Calculated properties

compound, space group, system, measured, method, remark, average volume per atom [Å³ per atom]
cubic TiAl3, -, -, -, revTPSS, -, 15.4
Mn2Pt3Ni2, No. 8, -, -, r2SCAN meta-GGA, -, 13.9
Sn4Si9C, No. 8, uniaxial [001] strain of -0.8%, -, HISS+SOC, -, 21.2
PdAuIn, No. 107, uniaxial [001] strain of -0.75%, -, DFT (PBEsol), -, 17.2
Y3P2Bi, P-3m1, -, -, SevenNet-0 (machine-learned potential), -, 25.2
Pt2Ti3Si4, P3m1, -, -, mBEEF, -, 16.3
VTe, No. 63, uniaxial [100] strain of +2.4%, unstrained VTe (P63/mmc): volume = 20.61 Å³/atom (diffraction), SevenNet-0 (machine-learned potential), doubtful: it relaxed to a cell whose proportions differ from the given one's by over 8%, 22.1
YClAt2, No. 160, -, -, r2SCAN+D3(BJ), -, 36.3
In2AlTeSe2, No. 8, -3% (001) biaxial strain, -, rev-vdW-DF2, -, 29.1
ReW3S4Se4, Imm2, -, -, GFN1-xTB (tight binding), doubtful: it relaxed to a cell whose proportions differ from the given one's by over 8%, 17.9
Nb5WCo4, No. 123, -, -, r2SCAN meta-GGA, -, 14.6
Mn3Fe3PdNi, No. 63, at a pressure of 4.5 GPa, -, DFT (PBEsol), -, 11.6